InGaO3 (R32) by DFT-r2SCAN → theoretical widest band gap in the vicinity of the Fermi level 2.364 eV, theoretical energy of the lowest unoccupied state relative to the highest occupied state 2.364 eV [experiment: InGaO3 (β-Ga2O3 type, C2/m): band gap = 3.3 eV (approximate)]
ScTaO4 (Cmmm), neutral vacancy on the O sublattice (next to 1 Sc and 2 Ta), 24-atom cell by LAK → theoretical widest band gap in the vicinity of the Fermi level 2.429 eV, theoretical energy of the lowest unoccupied state relative to the highest occupied state 0.595 eV
MgZn2Te3 (P3m1), Ag substituting for Mg, 1 in 4 by DFT-PBEsol → theoretical widest band gap in the vicinity of the Fermi level 1.103 eV, theoretical energy of the lowest unoccupied state relative to the highest occupied state 0.000 eV
Mg4S2SeTe (Imma) by DFT-HSE06 → theoretical widest band gap in the vicinity of the Fermi level 1.526 eV, theoretical energy of the lowest unoccupied state relative to the highest occupied state 1.526 eV
InGaPAs (P1) by DFT-HSE06 → theoretical widest band gap in the vicinity of the Fermi level 1.017 eV, theoretical energy of the lowest unoccupied state relative to the highest occupied state 1.017 eV
Al4HfTiO10 (Amm2) by B3LYP → theoretical widest band gap in the vicinity of the Fermi level 5.086 eV, theoretical energy of the lowest unoccupied state relative to the highest occupied state 5.086 eV
Mg4ZrN4 (P-43m), Cu substituting for Mg (site 2 of 2), 1 in 16 by B3LYP → theoretical widest band gap in the vicinity of the Fermi level 3.427 eV, theoretical energy of the lowest unoccupied state relative to the highest occupied state 0.000 eV
Ba4In2S5Te2 (P4/mbm) by DFT-HSE06 → theoretical widest band gap in the vicinity of the Fermi level 2.903 eV, theoretical energy of the lowest unoccupied state relative to the highest occupied state 2.903 eV
α-cristobalite SiO2, neutral interstitial He atom, 24-atom cell by DFT-r2SCAN → theoretical widest band gap in the vicinity of the Fermi level 6.536 eV, theoretical energy of the lowest unoccupied state relative to the highest occupied state 6.536 eV [experiment: undoped SiO2 (amorphous, fused silica): band gap = 9.0 eV (298 K)]
InGa2AlO6 (R3) by HSE06@PBE → theoretical widest band gap in the vicinity of the Fermi level 4.004 eV, theoretical energy of the lowest unoccupied state relative to the highest occupied state 4.004 eV
Mg3Zn2O5 (I4/mmm), In substituting for Zn, 25% In by DFT (LDA) (remark: doubtful) → theoretical widest band gap in the vicinity of the Fermi level 0.640 eV
MnSiN2 (Pna21) by r2SCAN+rVV10 → theoretical widest band gap in the vicinity of the Fermi level 2.471 eV, theoretical energy of the lowest unoccupied state relative to the highest occupied state 2.471 eV [experiment: band gap = 3.5 eV (powder, diffuse reflectance)]